crystal & space group & system & method & remark & result & experimental value \\
\hline
chalcopyrite LiGaTe$_{2}$ & - & - & PBE0 & - & calculated band-gap energy 3.18 eV & band gap = 2.41 eV \\
As1 H6 Li1 & #148 & - & LDA & without LO-TO splitting & ω$_{max}$(Γ) 1719 1/cm & - \\
Rh & Fm-3m & at 10 GPa & r²SCAN & - & DOS within ~0.2 eV of E$_{F}$ 1.182 states/eV per atom; average v$_{F}$ 6.607 10⁵ m/s & - \\
CrB-type ScSi & #63 & - & LDA & - & DOS within ~0.2 eV of E$_{F}$ 0.515 states/eV per atom & - \\
rhombohedral Al4C3 & R-3m & +1.6% uniaxial strain along [0001] & r²SCAN & - & volume 11.6 Å3/atom & unstrained Al4C3 (R-3m): volume = 11.42 Å³/atom (diffraction) \\
Ag & #225 & (001)-plane biaxial strain: -1.5% & SCC-DFTB (tight binding) & doubtful: the k-mesh, or the interpolation on it, may be too coarse & volume 19.2 Å3/atom & unstrained Ag (Fm-3m): volume = 17.06 Å³/atom (diffraction) \\
Au1 Ga1 Sc1 & #186 & - & PET-OMat-S (machine-learned potential) & - & volume 18.7 Å3/atom & - \\
orthorhombic SiS$_{2}$ & - & (100)-plane biaxial strain: +2.4% & MACE-MPA-0+D3(BJ) (machine-learned potential) & - & volume 25.0 Å3/atom & unstrained SiS2 (Ibam): volume = 24.65 Å³/atom (diffraction) \\
Pb3 Y1 & #221 & - & PET-OMAD-S (machine-learned potential) & without LO-TO splitting & ω$_{max}$(Γ) 118 1/cm & - \\
3C-SiC & F-43m & +4.5% uniaxial strain along [111], other dimensions held & LDA & - & energy relative to the unstrained structure 32.58 meV/atom; σ (uniaxial, tension positive) 22.79 GPa & - \\
ε-ZrH2 & I4/mmm & at 8 GPa & GGA-PBEsol & - & resistivity ρ at 300 K 10.3 uOhm cm & - \\
AlB2-type ScB$_{2}$ & - & - & GGA-PBEsol & - & resistivity ρ at 300 K 7.8 uOhm cm & resistivity = 55 μΩ cm \\
antiperovskite Ti$_{3}$AlC & - & (001)-plane biaxial strain: -0.75% & PET-OMAD-S (machine-learned potential) & - & volume 14.0 Å3/atom & - \\
Ca1 H1 Sc1 Si1 & #187 & - & PET-MAD-S 1.6 (machine-learned potential) & - & lowest zone-centre optic mode frequency (negative when imaginary) 151.6 1/cm & - \\
Hf1 O4 Si1 & #141 & at p = 12 GPa & GGA-PBEsol & - & bulk modulus B 286 GPa & - \\
bcc Ta & - & - & PW91 & - & DOS within ~0.4 eV of E$_{F}$ 1.300 states/eV per atom & - \\